Formula & Symmetry & Case & Method & Remark & Calculated band gap E$_g$ [eV] & expt. \\
\hline
lutetium fluoride(11-20) surface & P-3m1, trigonal & film thickness 7.7 Å & r²SCAN & - & 6.9 & - \\
GeBiSbTe4 & - & sheet & PBE & - & 0.4 & - \\
MgZnSe2 & P63mc & (10-10) surface, 3.6 Å film & HSE06 & - & 3.5 & - \\
Al$_2$AsSb & P3m1, trigonal & - & HSE06@PBE & - & 0.9 & - \\
CdZnNBr(11-20) surface & R3m, rhombohedral & film thickness 6.9 Å & PBE & - & 0.6 & - \\
In2Ga2PSb3 & Cm & - & r²SCAN & doubtful: the gap is so narrow that the bands may be crossed or inverted & 0.1 & - \\
WSSe & R3m, rhombohedral & 2D form, 1 layer thick & LDA (VWN) & - & 1.8 & WSSe (R3m): optical gap 1.84 eV (film, 1 layer, photoluminescence band centre) \\
RbTlO & P4/nmm, tetragonal & - & PBE & - & 0.7 & - \\
Hf$_3$ZrSe$_8$ & - & 2D form & LDA & - & 0.5 & - \\
NiIn$_3$ & C2/m, monoclinic & - & PBE & - & 0.0 & - \\
Cs$_5$RbCl$_6$ & P-3m1, trigonal & - & r²SCAN & - & 5.6 & - \\
CdZnGeO4 & Pmma & - & HSE06 & - & 2.2 & - \\
scheelite-type yttrium orthovanadate & - & - & HSE06 & - & 4.3 & YVO4 (I41/amd): band gap 3.7 eV (phosphor host, Eu activated) \\
ReRu$_3$(0001) surface & P6$_3$/mmc, hexagonal & film thickness 8.6 Å & PBE & - & 0.0 & - \\
gallium antimonide & - & (110) surface slab, approximately 11 Å thick, with P on the outermost Sb sites & PBE & doubtful: the gap is so narrow that the bands may be crossed or inverted & 0.1 & - \\
LaIn$_3$ & Pm-3m, cubic & - & PBEsol+D3(BJ) & - & 0.0 & band gap 0 eV (AuCu3 type, a metal, no gap) \\
ZrTiN2 & P-6m2 & (11-20) surface, 9.2 Å film & PBE & - & 0.0 & - \\
WTiC$_2$ & - & (11-20) surface slab, thickness ≈ 8 Å, indexed as {110} in the underlying cubic cell, Hf substituted for the outermost Ti & RPBE & - & 0.0 & - \\
MgZnSi2O6 & R3 & - & HSE06@PBE & - & 5.9 & - \\
potassium aluminum molybdate(10-10) surface & P-3m1, trigonal & film thickness 4.9 Å & HSE06@PBE & - & 2.0 & - \\
MgZnTe$_2$(11-20) surface & R3m, rhombohedral & film thickness 8.8 Å & PBEsol & - & 2.1 & - \\
CsLiCrO4 & F-43m & (110) surface, 5.8 Å film & PBE & doubtful & 2.9 & - \\
SiSSe & P3m1, trigonal & 2D form, 3 layers thick & r2SCAN+rVV10 & - & 0.6 & - \\
HfZrO4 & P21 & (100) surface, 5.1 Å film & PBE & - & 3.5 & - \\